We ran GGA-PBEsol on MnZr2MoB8 [Pmmm] and found that its calculated electronic band gap is 0.00 eV.

When ZrO2 [Pbcn] (on the lattice of TiO2) is calculated with GGA-PBE (remark: without LO-TO splitting), the maximum zone-center phonon frequency (no LO-TO splitting) is 827 1/cm. Experimentally, unstrained ZrO2 (monoclinic, P21/c) has a highest zone-centre phonon of 757 cm⁻¹ (highest Raman-active mode, Raman spectroscopy).

We ran PET-OMat-S (machine-learned potential) on Fe2PtPd3Ni2 [Amm2] (+3.6% uniaxial strain along [010]) and found that its V/N is 13.7 Å^3/atom.

When monoclinic PdNi3Ge4 [Pm] (at a pressure of 4.5 GPa) is calculated with PET-OMat-S (machine-learned potential), the V/N is 14.0 Å^3/atom.

When orthorhombic Hf3Ni2Si3 [Cmcm] (+0.5% equibiaxial strain in (001)) is calculated with DFT-LDA, the lattice parameter a is 3.802 Å, the lattice constant b is 9.722 Å, the cell length c is 12.69 Å, the density is 10.44 g/cc, the average nearest-neighbor distance ⟨dNN⟩ is 2.421 Å and the minimum distance from Si to its nearest neighbors is 2.250 Å. As measured, Hf3Ni2Si3 (Cmcm) has a = 3.831, b = 9.862, c = 13.003 Å (diffraction, on the paper's own axes). As measured, unstrained Hf3Ni2Si3 (orthorhombic, Cmcm) has a density of 9.97 g/cm³ (X-ray density, X-ray diffraction).

We ran GGA-PBE on trigonal ordered Mg0.5Cd0.5 [P3m1] (+4.5% biaxial strain parallel to (0001), zero out-of-plane strain) (remark: doubtful) and found that its E_strained − E_unstrained is 20.64 meV/atom.

When hexagonal LaFe3Si2 [P6/mmm] (AFM, alternating (0001) planes) is calculated with DFT-LDA, the D(E) averaged from about 0.4 eV below to about 0.4 eV above EF is 1.018 states/eV per atom and the maximum spin magnetic moment on a single atom is 1.334 μ_B.

We ran GGA-PBE on monoclinic ordered PtPdGe0.5Si1.5 [Pm] (+1% biaxial strain parallel to (001), zero out-of-plane strain) and found that its average nearest-neighbor distance ⟨dNN⟩ is 2.458 Å, its minimum distance from Si to its nearest neighbors is 2.418 Å and its maximum first-shell bond length around silicon is 2.950 Å.

When MgSiN2 [R-3m] is calculated with PET-OMat-S+D3(BJ) (machine-learned potential), the formation enthalpy is -1.15 eV per atom.

When L12 TiZn3 is calculated with GGA-PBE, the elastic modulus C44 is 74.02 GPa, the intraband plasma frequency ωp (isotropic average) is 4.688 eV, the orientation-averaged ρλ product is 9.349 10⁻¹⁶ Ω m², the Poisson's ratio from the Hill-averaged bulk and shear moduli is 0.312, the longitudinal wave velocity of the polycrystalline aggregate is 4.821 km/s and the vt (polycrystal) is 2.519 km/s.

We ran GGA-PBE on Y3GaP4 [P3m1] (at 8 GPa) and found that its lattice parameter a is 4.528 Å, its cell length c is 10.83 Å, its density is 3.977 g/cc, its average nearest-neighbor distance ⟨dNN⟩ is 2.614 Å and its mean distance between the P site and its first-shell neighbors is 2.633 Å.

When monoclinic InGaAlAs3 [Cm] is calculated with MACE-MPA-0 (machine-learned potential), the formation enthalpy is -0.35 eV per atom.